{"compound": "lead(II) oxide", "system": "atomically thin sheet", "method": "HSE06", "calculated band gap [eV]": 3.59}
{"compound": "CsPbI2Br perovskite", "space_group": "P4/mmm", "measured": "CsPbI2Br (P21/m): volume 48.16 Å³/atom (295 K, diffraction)", "method": "MACE-MPA-0 (machine-learned potential)", "volume [Å³ per atom]": 49.6}
{"compound": "Sn4SiGe5", "space_group": "R3m", "method": "GFN1-xTB (tight binding)", "volume [Å³ per atom]": 27.3}
{"compound": "monoclinic Cd3Sc2SiO8", "space_group": "Cm", "system": "on the lattice of Cd3Ga2SiO8", "method": "PBE", "hole mass (harmonic mean over directions) [m_e]": 2.184}